First-principles data

formula, symmetry, system, method, remark, result, experiment
HfMg4Ca, P-6m2, "neutral v_{Hf} defect, 36-atom simulation cell", PBE, -, density of states within about 0.4 eV of the Fermi level 0.916 states/eV per atom, -
WTiNaO4, -, two-dimensional structure, PBEsol, -, density of states within about 0.4 eV of the Fermi level 0.402 states/eV per atom; largest spin moment on one atom 0.349 μB, -
YB2C2, P4/mbm, -, PBEsol, -, density of states within about 0.4 eV of the Fermi level 0.171 states/eV per atom; shear modulus (Hill average) 132.8 GPa; Young's modulus (Hill average) 321.8 GPa; elastic constant C11 537.5 GPa; elastic constant C12 213.9 GPa; elastic constant C13 41.91 GPa, "shear modulus 87 GPa (polycrystal), Young's modulus 207 GPa (polycrystal)"
InSc2Y3P6, P3m1, -, PBEsol, -, density of states within about 0.4 eV of the Fermi level 0.174 states/eV per atom, -
HfTiSi4, Amm2, -, r2SCAN, -, density of states within about 0.4 eV of the Fermi level 0.247 states/eV per atom, -
Ta3CN2, Amm2, -, PBEsol, -, density of states within about 0.4 eV of the Fermi level 0.229 states/eV per atom, -
simple cubic Ge, Pm-3m, "neutral Ge vacancy, 32-atom cell", r2SCAN, -, density of states within about 0.4 eV of the Fermi level 0.415 states/eV per atom, -
FePd, R-3m, "Mn_{Fe} defect, dopant: Mn, 6.25%", PBE, -, density of states within about 0.4 eV of the Fermi level 0.979 states/eV per atom; spin polarisation near the Fermi level -63.96 %; net spin moment of the cell 51.6 μB; largest spin moment on one atom 3.647 μB, -
TiTaO4, Pmma, -, PBEsol, doubtful, density of states within about 0.4 eV of the Fermi level 0.340 states/eV per atom, -
MoSn3S8, R-3m, "Sb substituting for Sn, 1 in 6", PBE, -, density of states within about 0.4 eV of the Fermi level 0.422 states/eV per atom, -
Ba3ZrNb2O9, P-3m1, -, r2SCAN, -, density of states within about 0.4 eV of the Fermi level 0.236 states/eV per atom, -
Bi3Sb, Fm-3m, -, r²SCAN+SOC, doubtful, density of states within about 0.4 eV of the Fermi level 0.595 states/eV per atom, -